DFT (r2SCAN) predicts that InAu3Se2 (space group Pmmm) (remark: doubtful: the k-mesh, or the interpolation on it, may be too coarse) has an average DOS within approximately ±0.2 eV of the Fermi level of 0.329 states/eV per atom.
DFT (LDA) gives orthorhombic NbNF (space group Pmn2₁) an average DOS within approximately ±0.2 eV of the Fermi level of 0.396 states/eV per atom.
As measured, FeLaO3 (orthorhombic perovskite, Pnma) has an ordered moment of 4.6 μB (for Fe). PW91 predicts that cubic FeLaO₃ has an average DOS within approximately ±0.2 eV of the Fermi level of 0.499 states/eV per atom, a spin polarisation in the vicinity of the Fermi level of -59.00 % and a largest atomic spin magnetic moment of 2.533 μB.
DFT (r2SCAN) predicts that orthorhombic PdPtFe₂ (space group Cmmm) (at 4 GPa) has an average DOS within approximately ±0.2 eV of the Fermi level of 0.571 states/eV per atom, an average Fermi velocity of 4.902 10⁵ m/s, a spin polarisation in the vicinity of the Fermi level of -50.39 % and a largest atomic spin magnetic moment of 3.151 μB.
DFT (LDA) gives hexagonal OsBC (space group P6̄m2) an average DOS within approximately ±0.2 eV of the Fermi level of 0.623 states/eV per atom and an average Fermi velocity of 5.589 10⁵ m/s.
DFT (r2SCAN) gives orthorhombic AlGaB₂Sb₄ (space group Pmm2) an average DOS within approximately ±0.2 eV of the Fermi level of 0.272 states/eV per atom.
DFT (r2SCAN) predicts that tetragonal Ni₃Pt₃Mn₂ (space group P4mm) has an average DOS within approximately ±0.2 eV of the Fermi level of 0.498 states/eV per atom, a spin polarisation in the vicinity of the Fermi level of -18.53 % and a largest atomic spin magnetic moment of 3.812 μB.
DFT-PBE predicts that tetragonal NiLaSi (space group I4₁md) has an average DOS within approximately ±0.2 eV of the Fermi level of 0.746 states/eV per atom.